| Formula | Space group | Functional | Remark | Formation energy [eV/atom] | experiment |
|---|---|---|---|---|---|
| cobaltite (CoAsS) | - | r²SCAN | - | -0.50 | - |
| cubic Na2S | - | vdW-DF-C09 | - | -1.24 | formation enthalpy = -365 kJ/mol (298 K, thermochemical tables) |
| ReWS2Se2 | Cm, no. 8 | r2SCAN+rVV10 | - | -0.55 | - |
| Cu2Ag | Cmcm, no. 63 | GGA-PBEsol | - | 0.09 | - |
| YPdCd4 | F-43m | r2SCAN-L | - | -0.17 | - |
| half-Heusler NbRhSn | - | RPA@r2SCAN | - | -0.56 | - |
| BeAg2SnTe3Se | P1, no. 1 | r²SCAN | - | -0.29 | - |
| Zr6AlO | R-3, no. 148 | LDA | - | -0.89 | - |
| Ge3S5Se | R3 | rVV10 | - | -0.25 | - |
| Sb2AlAs3 | P-3m1, no. 164 | r²SCAN | - | 0.00 | - |
| PdAuNi2Sn8 | I4/mmm, no. 139 | HSE | - | -0.20 | - |
| RbClF | I4/mmm | GGA-PBEsol | - | -1.87 | - |
| Ca2Pd2In | Immm, no. 71 | GGA-PBEsol | - | -0.70 | - |
| AgBS2 | C2/c, no. 15 | PET-OMat-S+D3(BJ) (machine-learned potential) | - | -0.31 | - |
| ScIrCo4 | F-43m | r2SCAN-L | doubtful: it includes the strain energy of another functional's geometry | -0.25 | - |
| LuTlS2 | R-3m, no. 166 | TPSS | doubtful: it includes the strain energy of another functional's geometry | -1.56 | - |
| Ba6ZrSe5S3 | Fmm2, no. 42 | vdW-DF3-opt1 | - | -2.02 | - |
| Y2CuAl | Fm-3m | PET-OMat-S (machine-learned potential) | - | -0.31 | - |
| Sn5S4Te | C2/m | GGA-PBEsol | - | -0.42 | - |
| CaZn3Au4 | P4/mmm, no. 123 | HSE | - | -0.33 | - |
| CaNiSi2 | R-3m, no. 166 | optB86b-vdW | - | -0.59 | - |
| Fe6InSi | P4/mmm | SOGGA11 | - | -0.03 | - |
| CaGaAlSe4 | Cmcm, no. 63 | r²SCAN | - | -1.23 | - |
| CdScSe2 | R-3m, no. 166 | r²SCAN | - | -1.23 | - |
| Sc4BS3 | Cmmm | optB88-vdW | - | -1.78 | - |
| KYS2 | P-3m1, no. 164 | GGA-PBEsol | - | -1.89 | - |
| NbNiCo4 | F-43m, no. 216 | SOGGA | - | -0.09 | - |
| Ba3Zn3SbAs2H3 | R3, no. 146 | r²SCAN | - | -0.85 | - |
| Ba2AuCuAl6 | R-3m, no. 166 | LDA | doubtful: it includes the strain energy of another functional's geometry | -0.27 | - |
| Sc2GeS4 | R-3m | SCAN | doubtful: it includes the strain energy of another functional's geometry | -0.89 | - |
| Ti6GaAs2 | P-62m | GGA-PBEsol | - | -0.75 | - |
| MgLaPd2Ge | I-4m2, no. 119 | r²SCAN | - | -0.73 | - |